Computed values

monoclinic Mo₂SeS₃ (P2₁/m)
functional: r2SCAN+rVV10
E_form: -0.9 eV atom⁻¹

orthorhombic AlZn₂Sr₂ (Immm), (0 0 1) surface plane
functional: r²SCAN
surface energy per unit area: 0.6 J/m^2

half-Heusler BiPtLa
functional: r²SCAN
E_form: -1.2 eV atom⁻¹

B19 TiPt (Pmma), (001) surface
functional: the study of adsorption in BEEF-vdW (on RPBE's structures)
BEEF-vdW ensemble uncertainty in the O adsorption energy: 0.22 eV

Ga5As3Te3 (Pmm2)
functional: HSE06
calculated bandgap energy: 0.4 eV

orthorhombic SnZr₂Y (Cmcm), (0 1 0) surface plane
functional: r²SCAN
r2SCAN molecular adsorption energy of CH₄: -0.25 eV

TlErTe2 (R-3m)
functional: G₀W₀@r2SCAN
remark: 4f levels left out
calculated G₀W₀ gap: 1.45 eV

cubic AgPdSc₂ (Fm3̄m)
functional: r²SCAN
theoretical density: 6.70 g/cm³
ΔE vs. competing phases: 13 meV per atom
cohesive energy per atom: 4.33 eV atom⁻¹
DOS at E_F: 0.71 per eV per atom

Be32OSe31 (P-43m)
functional: HSE06
calculated bandgap energy: 3.4 eV

orthorhombic SnAg₇Ba₈Te₈F₈ (F222), (1 0 1) surface plane
functional: r2SCAN+rVV10
surface energy per unit area: 0.5 J/m^2

rhombohedral Pd₃Se₈ (R3̄)
functional: r²SCAN
magnetic moment: 0.0 μB per atom

triclinic FeCu₇Lu₂₄O₄₈ (P1̄)
functional: r²SCAN
E_form: -3.1 eV atom⁻¹

monoclinic Sn₂Cd₂As₃P (C2), (2 0 1̄) surface plane
functional: r2SCAN+rVV10
surface energy per unit area: 0.7 J/m^2

Y3ZrO (Pm-3m)
functional: r²SCAN
theoretical density: 5.32 g/cm³
ΔE vs. competing phases: 127 meV per atom
cohesive energy per atom: 5.34 eV atom⁻¹
DOS at E_F: 0.73 per eV per atom

hexagonal ZnTe (P6₃mc), (112̄0) surface plane
functional: the study of adsorption in HSE06+D4 (starting from r2SCAN's structures)
HSE06-D4 adsorption energy of CO: -0.33 eV

orthorhombic SnAg₂TeSe₂ (Cmc2₁)
functional: r2SCAN+rVV10
average volume per atom: 29 Å³/atom

LaPd2Al2 (P4/nmm), (001) surface
functional: r²SCAN
surface energy per unit area: 1.3 J/m^2

orthorhombic Ti₃Y₂O₉ (Pmc2₁)
functional: HSE06
calculated bandgap energy: 4.5 eV

tetragonal SnSc₃O (P4/mbm)
functional: r²SCAN
magnetic moment: 0.0 μB per atom

orthorhombic AlZnCsF₆ (Pnma)
functional: r²SCAN
average volume per atom: 14 Å³/atom

K2SnTe3 (P-1)
functional: derived from HSE06, and from the study of self-trapping (r2SCAN, with the carrier's self-interaction removed), with any spin-orbit correction
calculated conduction band minimum relative to the small hole polaron level, with any spin-orbit correction to E_g: 0.59 eV

monoclinic Bi₃Pt₂Sb (P2₁), (1 0 0) surface plane
functional: r²SCAN
surface energy per unit area: 0.6 J/m^2

chalcopyrite MgSiAs₂ (I4̄2d), (1 0 2) surface plane
functional: r²SCAN
r2SCAN molecular adsorption energy of CH₄: -0.16 eV

trigonal Al₆Co₅ (P3̄m1)
functional: r²SCAN
K_0: 151 GPa

Ga2SnTe (I-42d)
functional: LDA
average volume per atom: 29 Å³/atom

La3BeScS7 (P63)
functional: r²SCAN
shear modulus μ: 32 GPa
elastic modulus (E): 82 GPa

rhombohedral Pt₃Li₄Si (R32)
functional: r²SCAN
magnetic moment: 0.0 μB per atom

monoclinic YC (C2/m)
functional: rev-vdW-DF2
E_form: -0.3 eV atom⁻¹

hexagonal Ga₃Cu₂La (P6/mmm), N interstitial
functional: r²SCAN
binding energy of an extra nitrogen atom to the host lattice: -0.32 eV
ΔV_rel(N_i): 12.1 Å^3
change in total magnetization of the cell upon insertion of one N atom: 0.00 μB

cubic PdAsS (P2₁3), neutral vacancy on the As sublattice
functional: r2SCAN with the RPA's correction
V_As formation energy (RPA-corrected): 1.79 eV

A15 Mo₃Si
functional: r2SCAN, from the elastic constants
v_L (polycrystal): 7.09 km s⁻¹
v_t (polycrystal): 3.94 km s⁻¹
Debye characteristic temperature from elastic data: 534 K
observed: Debye temperature 560 K (polycrystal, calorimetric, low-temperature specific heat)

orthorhombic Sn₂Nb (Fddd)
functional: r²SCAN
E_form: -0.1 eV atom⁻¹